Computed values

Compound & Symmetry & System & Theory & Remark & Result & measured \\
\hline
HgCdSr$_2$ & Fm$\bar{3}$m & - & SCAN & - & atomic volume 31.4 A^3/atom & - \\
Sb4Se3Te3 & P-1 & (110) surface, 14.0 Å film & PBE & - & electron affinity 4.45 eV & - \\
Zn$_3$CoFeBe$_3$ & P$\bar{4}$m2 & - & PBE & - & net magnetic moment μ 0.26 μ_B/atom & - \\
TlNi$_2$S$_2$ & I4/mmm & (101) surface plane, 10.7 Å thin film & PBEsol & - & density of states within about 0.2 eV of the Fermi energy 0.901 states/eV per atom & - \\
Ga$_2$AlInO$_6$ & R3 & - & PBE & - & elastic stiffness constant C$_{44}$ 68.09 GPa; maximum zone-centre phonon frequency ω$_{max}$ of the modelled cell 642.1 cm-1; ΔH$_{mix}$ relative to InAl$_3$O$_6$ (R3) and InGa$_3$O$_6$ (R3) 1.177 meV/atom; Poisson's ratio (Voigt–Reuss–Hill average) 0.309; aggregate compressional wave velocity V$_P$ 7.029 km/s; speed of sound (shear waves, polycrystal) 3.693 km/s & - \\
clausthalite (PbSe) & - & - & PBE & - & Hill shear modulus 26.73 GPa; Young's modulus E in the Hill approximation 67.34 GPa; elastic stiffness constant C$_{11}$ 113.7 GPa; elastic stiffness constant C$_{12}$ 13.29 GPa; elastic stiffness constant C$_{44}$ 17.04 GPa; Poisson's ratio (Voigt–Reuss–Hill average) 0.260 & shear modulus 25.9 GPa (clausthalite), Young's modulus 64.3 GPa (polycrystal, PECS sintered, resonant ultrasound spectroscopy), C11 124 GPa (cubic), C12 19.8 GPa (rock salt, 195.8 K), C44 15.91 GPa (298 K), Poisson's ratio 0.29 (300 K, from measured sound speeds, ultrasonic pulse-echo) \\
B1 AlN & - & (110) surface plane, 15.7 Å thin film & HSE06 & - & calculated VBM–CBM gap 2.48 eV & bulk AlN (P63mc): band gap 6.1 eV (direct) \\
Ga$_5$BP$_6$ & P3m1 & Si$_\text{P}$ (site 3 of 6), 1/18 substitution & MS2 & - & calculated max. energy gap near E$_F$ 0.723 eV; calculated energy gap between occupied and unoccupied states 0.000 eV & - \\
Ga$_2$AlB$_3$N$_6$ & Cm & (010) surface plane, 4.3 Å thin film & HSE03 & - & ionisation energy 5.52 eV & - \\
GaIn$_4$Sb$_3$As$_2$ & Cm & - & r2SCAN & - & atomic volume 31.2 A^3/atom & - \\
NiNa$_5$SO$_2$ & P4/mmm & N$_\text{i}$[0], vs. pure elements, 36 atoms/cell & r²SCAN+rVV10 & doubtful: it includes the strain energy of another functional's geometry & formation energy E$_f$ 1.23 eV & - \\
MoW$_3$S$_8$ & Pmm2 & S$_\text{W}$[0] (site 2 of 3), vs. pure elements, 24 atoms/cell & rev-vdW-DF2 & doubtful: it includes the strain energy of another functional's geometry & formation energy E$_f$ 5.96 eV & - \\
clinopyroxene MgGeO$_3$ & - & (001) surface plane, 5.1 Å thin film & PBE & - & surface energy 1.05 J m-2 & - \\
CdCl2-type CoCl$_2$ & - & - & HSE06 & - & calculated VBM–CBM gap 4.17 eV & optical gap 3.35 eV (single crystal, charge-transfer absorption edge) \\
Be$_2$CaAs$_2$ & P$\bar{3}$m1 & - & SCAN & - & calculated VBM–CBM gap 0.87 eV & - \\
TiN & - & N$_\text{i}$[0], in the titanium-rich limit, using a cell of 32 atoms & PET-OMat-S (machine-learned potential) & - & formation energy E$_f$ 8.08 eV & - \\
NbTaY$_2$O$_8$ & C2 & - & HSE06@PBE & - & calculated max. energy gap near E$_F$ 5.686 eV; calculated energy gap between occupied and unoccupied states 5.686 eV & - \\
AlBN2 & - & sheet & HSE06 & - & electron affinity 1.67 eV & - \\
InAl$_2$ScN$_4$ & Cmmm & - & PBE & - & formation energy from the elements -0.78 eV/atom & - \\
SnGeBr$_2$I$_2$ & P2/m & isolated sheet, number of layers: 3 & LDA & - & electron affinity 4.76 eV & - \\
MoWTe$_4$ & Cm & isolated sheet, number of layers: 3 & PBE+D3(BJ) & - & calculated minimum direct band gap 0.952 eV & - \\
TiMoAl10 & P312 & - & PBE & doubtful & density of states within about 0.4 eV of the Fermi energy 0.478 states/eV per atom & - \\
Al$_2$Se$_3$ & R3 & As$_\text{Se}$ (site 2 of 4), 1/24 substitution & r2SCAN & - & substitution energy E$_{sub}$ 1.14 eV & - \\
Mn$_4$Sb$_3$As & P$\bar{6}$m2 & - & PW91 & doubtful: it includes the strain energy of another functional's geometry & ΔH$_{mix}$ relative to MnSb (P63/mmc) and MnAs (P63/mmc) 29.25 meV/atom & - \\